{"compound": "CsCl-type RuSi", "method": "r²SCAN", "bulk resistivity at room temperature [μΩ cm]": 4.7}
{"compound": "cubic BAs", "space_group": "F-43m", "system": "-1.2% biaxial strain in the (111) plane", "method": "PBEsol", "remark": "without LO-TO splitting", "highest Γ-point phonon frequency [cm⁻¹]": 714, "measured": "unstrained BAs (zinc blende, F-43m): highest zone-centre phonon = 698 cm⁻¹ (single crystal, 294 K, Raman spectroscopy)"}
{"compound": "GaAl2P3", "space_group": "I-4m2, no. 119", "system": "-0.8% uniaxial strain along [001]", "method": "PBEsol", "hole conductivity effective mass (directional harmonic mean) [m₀]": 0.349, "strain energy Es [meV/atom]": 0.364, "axial stress under uniaxial loading (tensile positive) [GPa]": -0.684}
{"compound": "AgCuAl", "space_group": "P3m1, no. 156", "method": "PBEsol", "density [g/cm^3]": 7.554, "average nearest-neighbor distance ⟨dNN⟩ [Å]": 2.597, "a-axis lattice constant [Å]": 2.806, "c-axis lattice parameter [Å]": 6.395, "⟨dNN⟩ (Ag site, 12-fold coordination) [Å]": 2.778}